Computed values

MgBe7Te8 (Cmc21) | r2SCAN+rVV10 | bulk modulus 57 GPa
NiPtO4 (P4122) | r2SCAN+U | bulk modulus 112 GPa
PtGe2S2 (R-3) | r2SCAN+rVV10 | bulk modulus 85 GPa
V₃B₈ (C2/m, No. 12) | r2SCAN | bulk modulus 279 GPa
NaNb₂CO₂ (P6₃/mmc, No. 194) | r2SCAN | bulk modulus 166 GPa
Ba₂CdSbO₆ (Fm3̄m, No. 225) | r2SCAN | bulk modulus 98 GPa
BaAg₈ (Cmmm, No. 65) | r2SCAN | bulk modulus 61 GPa
Ni₅Al₆O₁₄ (P2/m, No. 10) | r2SCAN | bulk modulus 207 GPa
MgBeS₂ (Pna2₁, No. 33) | r2SCAN+rVV10 | bulk modulus 77 GPa
Ca(OF2)2(PF6)2 (P-1) | r2SCAN+rVV10 | bulk modulus 11 GPa
Hg₃TaW₂S₆ (P6̄2m, No. 189) | r2SCAN+rVV10 | bulk modulus 52 GPa
HfNbCu (P4/nmm, No. 129) | r2SCAN | bulk modulus 145 GPa
Ca8FeGe (P4/nmm) | r2SCAN | bulk modulus 21 GPa
CsDySb₂Te₅ (Pnma, No. 62) | r2SCAN+rVV10 | bulk modulus 27 GPa
Zn₃TeO₆ (R3̄, No. 148) | r2SCAN | bulk modulus 138 GPa
MgHgSn₂P₄ (I4̄, No. 82) | r2SCAN+rVV10 | bulk modulus 67 GPa
YbCuO₂ (R3̄m, No. 166) | r2SCAN+U | bulk modulus 129 GPa
Hf2Zr3AlSi2N (C2/c) | r2SCAN | bulk modulus 151 GPa
L12 VNi₃ | r2SCAN | bulk modulus 224 GPa
Mg2CdSeS2 (Cmc21) | r2SCAN+rVV10 | bulk modulus 58 GPa
antiperovskite Mn3HgN (Pm-3m) | r2SCAN | bulk modulus 109 GPa
Mn₆Fe₇ (R3̄m, No. 166) | r2SCAN | bulk modulus 117 GPa
Bi₂O₃ (C2/c, No. 15) | r2SCAN+rVV10 | bulk modulus 33 GPa; vs experiment: Bi2O3 (alpha, monoclinic, P21/c): bulk modulus 85.4 GPa (powder, 300 K, high-pressure synchrotron XRD)
LiIn₃Ta₂O₆ (P6₃/mcm, No. 193) | r2SCAN+rVV10 | bulk modulus 75 GPa
LiMg₄Pd₄GeSb₃ (Pmm2, No. 25) | r2SCAN+rVV10 | bulk modulus 92 GPa
SrMgZnTeO₆ (P3̄, No. 147) | r2SCAN | bulk modulus 102 GPa
wurtzite CdS | r2SCAN+rVV10 | bulk modulus 63 GPa; vs experiment: bulk modulus 62 GPa (wurtzite, 298 K)
ordered Ta₀.₅Nb₀.₅N (P6̄m2, No. 187) | r2SCAN | bulk modulus 346 GPa
NaAlSbAs₃ (Pnma, No. 62) | r2SCAN+rVV10 | bulk modulus 34 GPa
BaCa2WO6 (R3) | r2SCAN+U | bulk modulus 114 GPa
NiAs-type BaO (P63/mmc) | r2SCAN | bulk modulus 75 GPa; vs experiment: BaO (6-coordinated, Fm-3m): bulk modulus 66.2 GPa
olivine-type Ca₂GeS₄ | r2SCAN+rVV10 | bulk modulus 46 GPa